First-principles data

HKO10P3Sm (P-1) / hybrid DFT (HSE06) / optical dielectric constant 2.49 / refraction index 1.58 / refractive index anisotropy (Δn) 0.038 / reflectivity below the band gap 0.050 / electronic polarizability 16.7 Å³ per formula unit
FeLiO10Se4 (Pnc2) / r²SCAN+U and HSE06 / optical dielectric constant 3.90 / ionic part of the relative permittivity 8.48 / refraction index 1.97 / refractive index anisotropy (Δn) 0.059 / reflectivity below the band gap 0.107 / electronic polarizability 24.7 Å³ per formula unit
BaV2(P2O7)2 (P-1) / hybrid DFT (HSE06) / optical dielectric constant 2.78 / refraction index 1.67 / refractive index anisotropy (Δn) 0.029 / reflectivity below the band gap 0.063 / electronic polarizability 25.4 Å³ per formula unit
CaO5V3 (P21/m) / r²SCAN+U and HSE06 / optical dielectric constant 5.85 / ionic part of the relative permittivity 37.7 / refraction index 2.42 / refractive index anisotropy (Δn) 0.495 / reflectivity below the band gap 0.172 / electronic polarizability 14.0 Å³ per formula unit
Ba2Fe2O5 (Imma) / r²SCAN+U and HSE06 / optical dielectric constant 4.75 / ionic part of the relative permittivity 22.8 / refraction index 2.18 / refractive index anisotropy (Δn) 0.043 / reflectivity below the band gap 0.138 / electronic polarizability 17.6 Å³ per formula unit
La4O9Sr3 (R3) / hybrid DFT (HSE06) / optical dielectric constant 3.57 / refraction index 1.89 / refractive index anisotropy (Δn) 0.007 / reflectivity below the band gap 0.095 / electronic polarizability 32.8 Å³ per formula unit
AgF6RhZn (P-31c) / hybrid DFT (HSE06) / optical dielectric constant 2.61 / refraction index 1.62 / refractive index anisotropy (Δn) 0.066 / reflectivity below the band gap 0.056 / electronic polarizability 10.6 Å³ per formula unit
F11NaZnZr2 (C2/m) / DFT (r2SCAN) (remark: has imaginary modes) / optical dielectric constant 2.22 / refraction index 1.49 / refractive index anisotropy (Δn) 0.018 / reflectivity below the band gap 0.039 / electronic polarizability 14.7 Å³ per formula unit / highest polar longitudinal optical phonon frequency 676 cm-1
CaH6N3Rb (C2/c) / hybrid DFT (HSE06) / optical dielectric constant 2.61 / refraction index 1.62 / refractive index anisotropy (Δn) 0.081 / reflectivity below the band gap 0.056 / electronic polarizability 10.8 Å³ per formula unit
RbSe2V (Fddd) / hybrid DFT (HSE06) / optical dielectric constant 5.42 / refraction index 2.33 / refractive index anisotropy (Δn) 0.864 / reflectivity below the band gap 0.159 / electronic polarizability 17.2 Å³ per formula unit
PdAs2O6 (palladium metaarsenate) (Pmna) / hybrid DFT (HSE06) / optical dielectric constant 3.23 / refraction index 1.80 / refractive index anisotropy (Δn) 0.247 / reflectivity below the band gap 0.081 / electronic polarizability 13.7 Å³ per formula unit
quartz-type boron phosphate / DFT (r2SCAN) / optical dielectric constant 2.69 / ionic part of the relative permittivity 2.93 / refraction index 1.64 / refractive index anisotropy (Δn) 0.015 / reflectivity below the band gap 0.059 / electronic polarizability 4.95 Å³ per formula unit; vs experiment: refractive index 1.642 (quartz type, at 589 nm, mean index); BPO4 (I-4): size of the birefringence 0.0052 (at 1014 nm); BPO4 (tetragonal I-4): electronic permittivity 2.7 (single crystal, in the basal plane, 300 K, FTIR reflectivity)
LiO5SiTa (C2/c) / hybrid DFT (HSE06) / optical dielectric constant 3.31 / refraction index 1.82 / refractive index anisotropy (Δn) 0.122 / reflectivity below the band gap 0.084 / electronic polarizability 9.92 Å³ per formula unit
CuAu-ordered copper indium telluride (P-4m2) / r²SCAN and r²SCAN+rVV10 / optical dielectric constant 11.8 / ionic part of the relative permittivity 2.25 / refraction index 3.44 / refractive index anisotropy (Δn) 0.125 / reflectivity below the band gap 0.302 / electronic polarizability 22.3 Å³ per formula unit; vs experiment: CuInTe2 (I-42d): electronic permittivity 9.2 (298 K), refractive index 3.05 (300 K, long-wavelength limit)
cubic potassium hexabromostannate (Fm-3m) / hybrid DFT (HSE06) / optical dielectric constant 3.29 / refraction index 1.81 / refractive index anisotropy (Δn) 0.000 / reflectivity below the band gap 0.084 / electronic polarizability 29.8 Å³ per formula unit
GaSnF5 (C2/c) / DFT (r2SCAN) (remark: has imaginary modes) / optical dielectric constant 2.79 / refraction index 1.67 / refractive index anisotropy (Δn) 0.100 / reflectivity below the band gap 0.063 / electronic polarizability 8.73 Å³ per formula unit / highest polar longitudinal optical phonon frequency 595 cm-1